{"formula": "BaNiBiO6", "sg": "P312", "xc": "r2SCAN", "volume [Å³ per atom]": 15.4}
{"formula": "Rb2NiBrCl2I", "sg": "Amm2", "xc": "PET-OMat-S (machine-learned potential)", "volume [Å³ per atom]": 36.7}
{"formula": "CdHg₂ZnTe₄", "sg": "I-4", "case": "biaxially strained by -0.8% in the (001) plane", "xc": "HSE06", "calculated smallest direct gap [eV]": 0.803, "energy relative to the unstrained cell [meV/atom]": 0.710, "mean in-plane stress, positive in tension [GPa]": -0.386}
{"formula": "NaCuI6", "sg": "P-1", "case": "on the lattice of NaAuI6", "xc": "PBEsol", "shear modulus (Hill average) [GPa]": 3.83, "Young's modulus (Hill average) [GPa]": 9.55, "Poisson's ratio (Hill average)": 0.247, "longitudinal speed of sound in a polycrystal [km/s]": 1.635, "transverse speed of sound in a polycrystal [km/s]": 0.948}
{"formula": "Nb2CoIr", "sg": "Pmn21", "case": "-1.5% biaxial strain in the (010) plane", "xc": "PBEsol", "volume [Å³ per atom]": 14.9}
{"formula": "K₂CdPb", "sg": "Cmcm", "xc": "PET-MAD-S 1.6 (machine-learned potential)", "volume [Å³ per atom]": 39.6, "expt.": "K2CdPb (Ama2): volume = 38.04 Å³/atom (diffraction)"}
{"formula": "CuAu-ordered In₀.₅Ga₀.₅P", "case": "biaxially strained by +2.4% in the (001) plane", "xc": "PBEsol", "volume [Å³ per atom]": 23.1}
{"formula": "Mg₂CdZnS₄", "sg": "Cm", "xc": "vdW-DF-cx", "hole mass (harmonic mean over directions) [m_e]": 0.478}
{"formula": "WMoO6", "sg": "R3m", "case": "-1% biaxial strain in the (0001) plane", "xc": "r2SCAN0", "calculated smallest direct gap [eV]": 4.332}
{"formula": "TaNiCu₂", "sg": "Pmmn", "xc": "SevenNet-l3i5 (machine-learned potential)", "bulk modulus [GPa]": 172}
{"formula": "NaLi₂Y₃S₆", "sg": "C2/m", "xc": "r2SCAN", "bulk modulus [GPa]": 50}
{"formula": "HMnOF", "sg": "Cmc2₁", "xc": "PBEsol", "largest spin moment on one atom [μB]": 4.458}
{"formula": "ordered Cs₀.₇₅Rb₀.₂₅Br", "sg": "Im-3m", "case": "at the lattice parameters of Cs₃RbCl₄", "xc": "SCAN", "calculated smallest direct gap [eV]": 5.252}
{"formula": "AuCu3-type GdSn₃", "xc": "PBEsol", "remark": "not the ground state", "volume [Å³ per atom]": 25.1, "expt.": "volume = 25.46 Å³/atom (diffraction)"}
{"formula": "CaCdPH", "sg": "P63mc", "case": "+1% biaxial strain in the (0001) plane", "xc": "TASK", "hole mass (harmonic mean over directions) [m_e]": 0.786}
{"formula": "K4TaNb3N8", "sg": "P-4", "xc": "LAK", "hole mass (harmonic mean over directions) [m_e]": 1.000, "median energy of the optical transitions [eV]": 5.590}
{"formula": "Fe₃Pt₂", "sg": "I4/mmm", "xc": "PBEsol", "volume [Å³ per atom]": 12.8}
{"formula": "Pb₂SnZnSe₄", "sg": "Pm", "xc": "r2SCAN", "mean electron mass [electron masses]": 0.48}
{"formula": "PdS2", "sg": "Pnnm", "case": "+3.6% biaxial strain in the (100) plane, other dimensions held", "xc": "HSE06", "density of states within about 0.2 eV of the Fermi level [states/eV per atom]": 0.381}
{"formula": "Cs2CoSeSF", "sg": "Cm", "case": "+2% uniaxial strain along [11-20], other dimensions held", "xc": "r2SCAN", "remark": "doubtful", "hole mass (harmonic mean over directions) [m_e]": 2.051}
{"formula": "TiAlB₄", "sg": "P6/mmm", "case": "biaxially strained by -3% in the (11-20) plane", "xc": "PBEsol", "density of states within about 0.4 eV of the Fermi level [states/eV per atom]": 0.192, "energy relative to the unstrained cell [meV/atom]": 29.12, "mean in-plane stress, positive in tension [GPa]": -19.28}
{"formula": "Na₂CrO₄ (sodium chromate)", "sg": "R-3", "case": "biaxially strained by +0.5% in the (0001) plane", "xc": "r2SCAN", "remark": "without LO-TO splitting", "top optical phonon [cm⁻¹]": 971}
{"formula": "Ru2Co2Al7", "sg": "C2/m", "xc": "r2SCAN", "energy of formation [eV per atom]": -0.45}
{"formula": "Li₂O₈IBr", "sg": "I-4m2", "xc": "LDA", "remark": "doubtful: it includes the strain energy of another functional's geometry", "energy of formation [eV per atom]": -0.52}